formula & symmetry & case & functional & remark & result & expt. \\
\hline
Ni5Si3 (10-12) surface & P63/mcm & no spin & r2SCAN & - & work function 4.91 eV & - \\
ordered Cd0.5Zn0.5Te (1 0 2) surface & I-42d & - & r2SCAN & - & surface energy 0.29 J/m² & - \\
LiScGeO4 & Pnma & point defect V_O^0 & r²SCAN with the RPA's correction & - & energy of a vacancy of O with the RPA's correction 3.90 eV & - \\
Tm3Pd4Ge4 & Immm & - & r2SCAN & - & volume 18.1 Å³ per atom & volume = 18.25 Å³/atom (diffraction) \\
GdIn & P4/mmm & - & r2SCAN & - & density 8.40 g/cm³; energy above competing phases -58 meV/atom; cohesive energy 3.82 eV/atom; states at Fermi level 0.60 per eV per atom & - \\
chalcopyrite BeGeP2 (1 0 2) surface & - & - & r2SCAN & - & surface energy 1.18 J/m² & - \\
Ca2Fe2Ge2N & C2/m & - & r2SCAN & - & bulk modulus 79 GPa & - \\
Cs2SnAs2 & Ibam & - & HSE06 & - & calculated least direct gap 2.01 eV & - \\
Ni2HfSb & P63/mmc & - & r2SCAN & - & volume 15.6 Å³ per atom & - \\
HfTi3Ru4 & R-3m & - & r2SCAN & - & net magnetic moment 0.00 μB per atom & - \\
Ag2HgSiTe4 & I-42m & gap: HSE06, wavelength: 589, thickness: 500 & r²SCAN with independent particles and HSE06's gap, at long wavelengths & - & long-wave refractive index by independent particles 3.20; long-wave birefringence by independent particles 0.038 & - \\
Ba2YInTe5 & Cmc21 & - & r²SCAN+rVV10 & - & bulk modulus 33 GPa & - \\
hexagonal YPdAl (11-21) surface & - & - & r2SCAN & - & adsorption energy of whole H2S in r2SCAN -0.70 eV & - \\
CuIn3Sb2Te2 (1 0 0) surface & P-4m2 & - & HSE06, as a correction to r²SCAN+rVV10 & from the mean of two unlike faces & ionisation energy by HSE06 4.94 eV; electron affinity by HSE06 4.40 eV & - \\
Cs2GeTe4 & Pnma & - & r²SCAN+rVV10 & - & density 5.07 g/cm³; energy above competing phases -10 meV/atom; cohesive energy 2.94 eV/atom & Cs2GeTe4 (orthorhombic): density = 5.06 g/cm³ (single crystal, X-ray density from lattice parameters) \\
LaY35Mo6O72 & P1 & - & r2SCAN & - & formation energy -3.55 eV per atom & - \\
ZrSnO4 & I41/a & - & r²SCAN+rVV10 & - & volume 11.4 Å³ per atom & - \\
Pr3RuSi3 & C2/m & - & r2SCAN & 4f levels left out & calculated band gap 0.00 eV & - \\
Ni7PtSi8 (1 1 0) surface & P-1 & no spin & r²SCAN+rVV10 & - & surface energy 2.14 J/m² & - \\
CdI2-type SiS2 & P-3m1 & interstitial H & r²SCAN+rVV10, against HSE06's band edges & - & formation energy of interstitial H⁺ at the valence-band top -0.14 eV & - \\
Ba6ZrO8 & Fm-3m & - & HSE06 & - & calculated least direct gap 4.00 eV; density 5.58 g/cm³; energy above competing phases 44 meV/atom & - \\
β-ZnMoO4 & - & - & r²SCANh & - & calculated band gap 3.40 eV & band gap = 3.22 eV (wolframite) \\
TaTe4 & P4/mcc & - & PBEsol & - & formation energy -0.27 eV per atom & - \\
Zr3Mn2Ni4 & P-1 & - & r2SCAN & - & shear modulus 82 GPa; Young's modulus 207 GPa & - \\
SnTe5 & P-3m1 & - & r²SCAN+rVV10 & - & formation energy -0.03 eV per atom & - \\
HgTi3N2 & P63/mmc & - & r2SCAN & - & net magnetic moment 0.00 μB per atom & - \\
LiSi3P3 & Pbam & - & r2SCAN & - & calculated band gap 0.95 eV & - \\
La3NiZn3 & Cmcm & - & r2SCAN & - & density 6.77 g/cm³; energy above competing phases 33 meV/atom; cohesive energy 3.29 eV/atom; states at Fermi level 0.75 per eV per atom & - \\
YSc2O4 & Pm & - & r2SCAN & - & largest atomic moment 0.21 μB; magnetisation 0.02 T; size of the spin polarisation at Fermi level 13 % & - \\
K2Mo2O7 & P-1 & - & HSE06 & - & formation energy -2.07 eV per atom & - \\
monoclinic InVO4 & C2/m & - & r²SCAN (on a learned potential's structures, which DFT didn't relax again where its forces were small, with any size correction from that potential's own relaxations) & here with no correction for the supercell's size & migration barrier for interstitial H in all three directions 0.495 eV & - \\
Sr3Ge2O7 & P21/m & - & HSE06 & - & calculated least direct gap 4.56 eV & - \\